First-principles data

Within RPA, on RPBE's structures, a Li2MgPd2(11-20) slab in R-3m, no. 166 is found to have a hydrogen adsorption energy in the random phase approximation of -0.54 eV, an E_ads^RPA(CO) of -0.90 eV and an adsorption energy difference (H minus CO) in the random phase approximation of 0.37 eV.
Within r2SCAN, La3SmNi4 in P3m1, no. 156 (remark: 4f moments left out) is found to have a magnetization M of 0.01 μB per atom.
Ta7Se4S9 in R3, no. 146 was studied in r2SCAN+rVV10, where its shear modulus of elasticity equals 52 GPa and its modulus of elasticity equals 127 GPa.
Ni2CuGe3 in P63/mcm, no. 193 was studied in HSE06, where its theoretical band gap equals 0.00 eV.
Within r2SCAN, Li2Ca2MgSn2Te6 in R3m, no. 160 is found to have a magnetization M of 0.00 μB per atom.
Within the RPA on formation and cohesion (on r2SCAN's orbitals), Ti2BiO in Cmmm, no. 65 (remark: from hcp Ti) is found to have a formation energy from exact exchange plus RPA correlation (EXX+RPA) of -1.35 eV per atom.
Within r2SCAN, ordered CaSn1.5Ge0.5P2 in R-3m, no. 166 is found to have an elongation of the equilibrium crystal shape of 1, an equilibrium morphology flatness of 1.57, an area fraction of the dominant facet family in the Wulff shape of 52 %, a Wulff-averaged surface energy of 0.31 J m⁻², an energy of formation of a 5 nm nanocrystal of -0.314 eV per atom and a degree of sphericity of the equilibrium crystal habit of 0.83.
The Zn_Ga defect in ordered Ga0.75Al0.25Sb in P-43m, no. 215 was studied in a hydrogen-like model (on r2SCAN+rVV10's band mass) (remark: a hydrogen-like estimate), where its deepest defect energy level (above the VBM or below the CBM, whichever is closer) equals 0.02 eV and its zinc acceptor ionization energy equals 0.02 eV.
Within r2SCAN, Ti3WO6(PO4)2 in P1, no. 1 is found to have a shear modulus of elasticity of 80 GPa and a modulus of elasticity of 199 GPa.
Within LDA, Ga3Sn4Sb3O20 in Cmm2 is found to have a formation enthalpy of -1.95 eV per atom.
Within r2SCAN, Bi2Re3O12 in P-3m1 is found to have a density of 6.63 g/cm³, an energy above the convex hull of competing phases of 137 meV per atom, an energy of cohesion of 5.12 eV per atom and a total DOS at the Fermi energy of 0.25 per eV per atom.
alpha-SnSe was studied in QSGW with the vertex, where its quasiparticle band gap from QSGW including vertex corrections equals 1.39 eV and its minimum direct band gap from QSGW with vertex corrections equals 1.63 eV. Measurements on it find a band gap of 0.9 eV (Pnma, indirect) and a smallest direct gap of 1.05 eV (orthorhombic layered Pmcn, 300 K, polarised white-light reflection/transmission).
NiIr2O6 in P321, no. 150 was studied in r2SCAN, where its bulk modulus K equals 242 GPa.
a Rb2CuAs(1 0 0) slab in Cmcm, no. 63 (slab: large) was studied in the study of adsorption in HSE06+D4 (starting from r2SCAN+rVV10's structures) (remark: at this coverage), where its energy of adsorption of hydrogen from D4-corrected HSE06 equals 0.34 eV.
Within HSE06, Ag11Mo(PO4)4 in I-4, no. 82 is found to have a theoretical band gap of 0.00 eV.
Ag3VS4 in I-42m, no. 121 was studied in r2SCAN+rVV10, where its formation enthalpy equals -0.46 eV per atom.
Within r2SCAN+rVV10, ordered Ga0.5Al0.5As in Pca21, no. 29 is found to have a volume of 22.6 Å^3/atom.
Within LDA, YScPd2 in Fm-3m, no. 225 is found to have a volume of 18.5 Å^3/atom.
Within HSE06, SrMo2O7 in R-3m, no. 166 is found to have a theoretical band gap of 5.39 eV.
Ag6Sn6WSb3Te16 in R-3m, no. 166 was studied in r2SCAN (remark: the magnetic order is undecided), where its magnetization M equals 0.07 μB per atom.
Bi3Sb5O12 in I-43m, no. 217 was studied in HSE06, where its theoretical minimum vertical gap between the valence and conduction bands equals 3.89 eV.
Co3Ge in Cmcm was studied in r2SCAN, where its magnetization M equals 1.05 μB per atom.
Within r2SCAN+rVV10, Sc3Hg2N2 in R-3m, no. 166 is found to have a formation enthalpy of -1.44 eV per atom.
Within r2SCAN, Y3PuGe3 in R3c, no. 161 is found to have a volume of 25.0 Å^3/atom.